DFT results

Task: estimate the r²SCAN+SOC result for Ca substituting for La in SrLaCu2Sb2 [P-3m1] (1 in 4).
Answer: energy of substitution 0.62 eV

Q: What does CAM-B3LYP give for the P_N defect in monoclinic F3 Ga1 H3 N1 [C2, No. 5] (1 in 6)?
A: The calculated largest gap near EF is 9.236 eV and the calculated energy of the lowest unoccupied state relative to the highest occupied state is 9.236 eV.

Q: What does DFT-PBEsol give for trigonal Au1 Ga3 Ge2 La3 [P31m, No. 157]?
A: The electronic DOS in a window of about ±0.4 eV centered on the Fermi energy is 0.465 states/eV per atom.

As measured, undoped Cu2HgSnS4 (I-42m) has an optical gap of 0.9 eV (at an unstated temperature).
Q: What does hybrid DFT (HSE06) give for Al substituting for Sn in Cu2HgSnS4 [I-42m] (1 in 4)?
A: The calculated largest gap near EF is 0.950 eV and the calculated energy of the lowest unoccupied state relative to the highest occupied state is 0.000 eV.

Q: What does DFT-PBEsol give for Bi substituting for Sn (site 1 of 2) in SnGe5 [P3m1] (1 in 8)?
A: The calculated energy of the lowest unoccupied state relative to the highest occupied state is 0.000 eV.

Task: estimate the r²SCAN+rVV10 result for the neutral V_O defect (next to 1 Al and 3 Ga) in rhombohedral Al1 Ga3 Mg2 O8 [R3m, No. 160] (28-atom cell, from the pure elements).
Answer: formation enthalpy 6.39 eV

Q: What does DFT (LDA) give for rhombohedral Bi1 F6 Mo1 [R-3, No. 148]?
A: The largest on-site spin moment is 2.859 Bohr magnetons.

Task: estimate the mTASK result for a (001)-oriented film of Cs1 Li1 Pb1 Se2 (about 10 Å thick (on the ordered crystal's own axes), with K for the outermost Cs).
Answer: ionization energy 4.01 eV

Task: estimate the DFT-PBEsol result for a (100) film of TlHBr2 (about 7 Å thick (on the ordered crystal's own axes), with Cl for the outermost Br).
Answer: thickness d from the bottommost to the topmost atom 6.139 Å and dNN between a substituted site and the rest of the film 1.356 Å

Q: What does r²SCAN+SOC give for the neutral V_Ga defect in tetragonal Ga2 Pt9 Ta1 [P4/mmm, No. 123] (24-atom cell, from the pure elements) (remark: doubtful: it includes the strain energy of another functional's geometry)?
A: The formation enthalpy is 2.38 eV.

Task: estimate the DFT (r2SCAN) result for the Nb_Ge defect in orthorhombic Ge1 Mg2 O4 [Imma, No. 74] (1 in 4).
Answer: M_tot per cell 1 Bohr magnetons

Task: estimate the hybrid DFT (HSE06) result for CaAg2SnS4 [I-42m].
Answer: calculated Eg^dir 2.121 eV